CuSO4·H2O (P-1): theory against experiment

Static dielectric constant
- calculated, r2SCAN and HSE06: 6.01
- measured: 7

Formation energy
- calculated, r2SCAN+U: -1.276 eV/atom
- calculated, r2SCAN+rVV10: -1.227 eV/atom
- calculated, r2SCAN: -1.187 eV/atom
- calculated, PBE: -1.044 eV/atom
- calculated, r2SCAN+U+rVV10: -1.269 eV/atom
- measured: -1085.8 kJ/mol for CuSO4(H2O), or -1.2504 eV/atom (formation enthalpy)
- measured: -1084 kJ/mol for CuSO4(H2O), or -1.248 eV/atom (formation enthalpy, 298.15 K)

Volume
- calculated, PBE: 10.54 Å³/atom
- calculated, SevenNet-l3i5+D3(BJ) (machine-learned potential): 9.828 Å³/atom
- calculated, r2SCAN+rVV10: 9.58 Å³/atom
- calculated, r2SCAN+U+rVV10: 9.55 Å³/atom
- calculated, r2SCAN+U: 9.78 Å³/atom
- calculated, r2SCAN: 9.85 Å³/atom
- calculated, PBE+D3(BJ): 9.971 Å³/atom
- measured: 9.69 Å³/atom (100 K, diffraction)